Computed values

Zn₂CdHgSe₄ (space group No. 121)
functional: PBEsol
bulk modulus: 58 GPa

SrPdCoAl₅ (space group No. 44)
functional: PBEsol
bulk modulus: 80 GPa

EuNiGa₆ (space group No. 123)
functional: r2SCAN
bulk modulus: 81 GPa

CuFeO2 (space group C2/m)
functional: SevenNet-0 (machine-learned potential)
remark: doubtful
bulk modulus: 134 GPa
experiment: CuFeO2 (R-3m): bulk modulus 148 GPa (powder, high-pressure X-ray diffraction)

YTi3N4 (space group P63/mmc)
functional: r2SCAN
bulk modulus: 254 GPa

SrHOBr (space group No. 12)
functional: r2SCAN
bulk modulus: 29 GPa

MgIrAgIn (space group No. 111)
functional: MACE-MPA-0 (machine-learned potential)
bulk modulus: 110 GPa

Sc₃AuIn₂ (space group No. 123)
functional: r2SCAN
bulk modulus: 83 GPa

Mg₇Tl (space group No. 187)
functional: MACE-MPA-0 (machine-learned potential)
bulk modulus: 35 GPa

CuSiBiS (space group No. 160)
functional: MACE-MPA-0+D3(BJ) (machine-learned potential)
bulk modulus: 64 GPa

PbGeSO₆ (space group No. 149)
functional: r2SCAN
bulk modulus: 137 GPa

Rh₃Au (space group No. 221)
functional: MACE-MPA-0 (machine-learned potential)
bulk modulus: 206 GPa